## C₅Si₇ (P3m1)
MACE-MPA-0 (machine-learned potential) results
bulk modulus: 138 GPa

## Al₂BGaN₄ (Pm)
DFT (r2SCAN) results
mean electron mass: 0.33 m_e

## CdHg₄InSr₂ (R3̄m), uniaxial strain ∥ [11̄00]: -0.8%
DFT (PBEsol) results
lattice constant a: 5.194 Å
lattice constant c: 25.81 Å
density: 9.900 g/cm³
mean distance to the nearest neighbour: 3.168 Å
shortest distance from In to its first shell of neighbours: 3.182 Å
longest distance from In to its first shell of neighbours: 3.699 Å

## chalcopyrite cadmium tin arsenide
PET-OMat-S (machine-learned potential) results
elastic constant C44: 26.71 GPa
Poisson's ratio (Hill average): 0.304
longitudinal speed of sound in a polycrystal: 3.562 km/s
transverse speed of sound in a polycrystal: 1.891 km/s
elastic Debye temperature: 203.4 K
observed: transverse speed of sound = 2.06 km/s, Debye temperature = 223 K (from elastic constants)

## B1 hafnium mononitride
DFT (r2SCAN) results
volume: 11.6 Å³/atom
observed: volume = 11.53 Å³/atom (diffraction)

## bcc chromium metal
revPBE results
remark: doubtful
bulk modulus: 249 GPa
observed: bulk modulus = 160 GPa (bcc)

## lithium iron(III) pyrophosphate (P2₁), moments aligned ferromagnetically
DFT (r2SCAN) results
net moment: 0.45 μB/atom

## YAlO3 (Cm)
DFT (PBEsol) results
density: 4.389 g/cm³
mean distance to the nearest neighbour: 1.889 Å
lattice constant a: 11.99 Å
lattice constant b: 3.444 Å
lattice constant c: 7.025 Å
β of the conventional cell: 121.2 °
observed: YAlO3 (perovskite, Pnma): density = 5.35 g/cm³ (from unit-cell volume)